Crystal  Symmetry  System  Functional  Remark  Result  lab value
B2 CoSi  -  -  r2SCAN meta-GGA  without LO-TO splitting  highest optical phonon frequency at Γ 294 1/cm  CoSi (P213): highest zone-centre phonon 420 cm⁻¹ (single crystal, infrared reflectivity)
Pb2HfSnO6  No. 83  -  SevenNet-0 (machine-learned potential)  -  Hill shear modulus 77.54 GPa; Hill Young's modulus E_H 199.7 GPa; single-crystal elastic constant C11 235.2 GPa; single-crystal elastic constant C12 105.4 GPa; single-crystal elastic constant C13 109.8 GPa; single-crystal elastic constant C33 302.6 GPa  -
TaW4  No. 69  -  PET-OMat-S (machine-learned potential)  -  heat of formation -0.04 eV/atom  -
W3C  No. 62  -  DFT-LDA  -  electronic density of states near the Fermi level (within about 0.4 eV) 0.432 states/eV per atom  -
Mo  Im-3m  -  DFT (PBE)  -  single-crystal elastic constant C44 102.3 GPa; ν_VRH 0.300; longitudinal wave velocity of the polycrystalline aggregate 6.426 km/s; speed of sound (shear waves, polycrystal) 3.434 km/s; Debye characteristic temperature from elastic data 455.6 K  C44 108.9 GPa (bcc, 298 K), Poisson's ratio 0.293 (bcc, 298 K), longitudinal speed of sound 6.451 km/s (298 K, quasi-isotropic), transverse speed of sound 3.35 km/s (polycrystal, 295 K), Debye temperature 380 K (bcc, 298 K)
ordered Ta0.5Nb0.5N  No. 156  -  PET-OMAD-S (machine-learned potential)  -  atomic volume 12.8 Å^3/atom  -
ordered Ba0.5Sr0.5ZrO3  No. 25  -  DFT (PBE)  -  electron effective mass 0.60 m_0  -
CuInO2  No. 99  -  PBE+U  -  electronic density of states near the Fermi level (within about 0.2 eV) 0.331 states/eV per atom  -
CrTaS4  P-6m2  +4.5% biaxial strain in the (0001) plane, other dimensions held  r2SCAN meta-GGA  -  electronic density of states near the Fermi level (within about 0.2 eV) 0.581 states/eV per atom  -
Pb2FeNbO6  P4/mmm  -  DFT (PBEsol)  -  atomic volume 12.4 Å^3/atom  -
ZrSiC2  No. 186  -  DFT (PBE)  -  calculated E_g 0.86 eV  -
Ga4N2PAs  No. 6  under biaxial strain of +2.4% in the (010) plane, other dimensions fixed  DFT (PBEsol)  -  mean NN distance 2.099 Å; minimum distance from P to its nearest neighbors 2.279 Å; longest P–neighbour distance in the first coordination sphere 2.449 Å  -
SbTaS4  Cm  -  PBE+D3(BJ)  -  unit-cell parameter a 12.03 Å; b lattice parameter 3.431 Å; c 6.330 Å; density ρ 5.572 g/cc; mean NN distance 2.481 Å; lattice parameter β (conventional cell) 100.4 degrees  -
HfSnO4  No. 65  +0.8% equibiaxial strain in (010)  DFT (PBEsol)  -  strain energy 2.474 meV/atom; average in-plane normal stress (+ tensile, − compressive) 4.323 GPa  -
TaVS5  No. 107  in the TaNbS5 lattice  LAK  -  electronic density of states near the Fermi level (within about 0.2 eV) 0.625 states/eV per atom  -
BaTiO3  No. 221  in the SrTiO3 lattice  GW (G₀W₀@PBE)  -  calculated E_g 3.25 eV  unstrained BaTiO3 (Pm-3m): band gap 3.41 eV (thermal gap from high-temperature equilibrium conductivity (above 600 C), conductivity minimum vs PO2)